Computed values

With PBE0@PBE, we obtain for a sheet of AsSbSTe2 (+1% biaxial strain in its plane) an EA of 3.96 eV.
Calculations on MnFeCo2Ni4 (C2/m) (-3.6% uniaxial strain along [001]) with PET-OMat-S (machine-learned potential) yield a volume per atom of 10.9 Å³/atom.
With GGA-PBEsol, we obtain for ordered Cd0.5Zn0.5Se (Cm) a mh* (harmonic average over directions) of 0.204 m₀.
With PBE0@PBE, we obtain for strontium magnesium tungstate (I4/m) (under biaxial strain of -2.4% in the (001) plane) a calculated minimum direct energy gap of 5.603 eV. When unstrained Sr2MgWO6 (I4/m) is measured, the optical gap is 3.6 eV (onset of absorption, approximate).
With r2SCAN+rVV10, we obtain for Mo2Pt (R32) (remark: doubtful: it includes the strain energy of another functional's geometry) a formation energy from the elements of -0.11 eV atom⁻¹.
Calculations on Y2Re2AlSb (Amm2) with LDA (VWN) yield a density of states within about 0.2 eV of the Fermi energy of 0.712 states/eV per atom.
Calculations on Cs2CdSe2O6 (R-3m) ((10-10) biaxial strain, ε∥ = +1.5%, ε⊥ = 0) with GGA-PBE yield an average electron effective mass of 0.62 m₀.
With GGA-PBEsol, we obtain for Ti3Pb (P63/mmc) (+3.6% biaxial strain in the (0001) plane) a volume per atom of 18.7 Å³/atom.
Calculations on strontium titanate (P4mm) with GGA-PBE yield a volume per atom of 12.3 Å³/atom. Experimentally, SrTiO3 (Pm-3m) has a volume of 11.91 Å³/atom (diffraction).
With MACE-MPA-0 (machine-learned potential), we obtain for IrNi7Ge2Si6 (Pm) a volume per atom of 12.8 Å³/atom.
With LDA+U, we obtain for CdSO4 (Cmcm) (on the lattice of MgSO4) an average electron effective mass of 0.44 m₀.
Calculations on bcc iron (under biaxial strain of -2% in the (001) plane) with r²SCAN yield a magnetic moment per atom of 2.60 μ_B/atom. Measurements on unstrained Fe (Im-3m) find a saturation moment per atom of 2.218 μB (0 K).
With vdW-DF2, we obtain for epsilon-titanium hydride (I4/mmm) (under biaxial strain of -1.6% in the (001) plane) a volume per atom of 7.7 Å³/atom. In experiments on unstrained TiH2 (I4/mmm), the volume is 7.25 Å³/atom (diffraction).
With revPBE, we obtain for ordered Zn0.5Hg0.5S0.5Se0.5 (Pmm2) (under biaxial strain of -1.5% in the (001) plane) a volume per atom of 25.5 Å³/atom.
With GGA-PBEsol, we obtain for Ga4SbAs3 (P-43m) a shear modulus (VRH average) of 37.90 GPa, a VRH Young's modulus of 94.64 GPa, a c11 of 98.36 GPa, a c12 of 44.98 GPa, a c44 of 47.93 GPa and a Vickers hardness predicted by an empirical model of 5.722 GPa.
Calculations on matlockite (PbFCl) (P4/nmm) (under biaxial strain of -2.25% in the (001) plane) with CHGNet 0.3.0 (machine-learned potential) yield an E_strained − E_unstrained of 2.631 meV per atom and an average in-plane stress (tensile positive) of -0.908 GPa.
Calculations on RuCo (Pm-3m) with GGA-PBE (remark: doubtful: it includes the strain energy of another functional's geometry) yield a formation energy from the elements of 0.38 eV atom⁻¹.
Calculations on Ge3C (C2/m) with GGA-PBE (remark: without LO-TO splitting) yield a top zone-centre optical mode of 878 cm-1.
With GGA-PBEsol, we obtain for W5Mo2N7 (P-6m2) (uniaxially strained by -2% along [0001]) a density of states within about 0.4 eV of the Fermi energy of 0.509 states/eV per atom, an E_strained − E_unstrained of 7.043 meV per atom and a uniaxial stress σ (positive in tension) of -11.59 GPa.
Calculations on Pd4GeTi (P-6m2) with SevenNet-l3i5 (machine-learned potential) yield a shear modulus (VRH average) of 15.56 GPa, a VRH Young's modulus of 45.15 GPa, a c11 of 212.5 GPa, a c12 of 202.0 GPa, a c13 of 102.2 GPa and a c33 of 189.5 GPa.
With optB88-vdW, we obtain for SiO2 (P6222) (remark: doubtful) a mh* (harmonic average over directions) of 3.056 m₀.
Calculations on ordered Hf0.5Zr0.5TaO4 (Pm) with r²SCAN yield a calculated bandgap of 0.00 eV.
Calculations on ordered Hf0.25Zr0.75O2 (C2/m) with SevenNet-l3i5 (machine-learned potential) (remark: without LO-TO splitting) yield a top zone-centre optical mode of 752 cm-1.
Calculations on WSnTe4 (P3m1) with r2SCAN+rVV10 yield a volume per atom of 29.4 Å³/atom.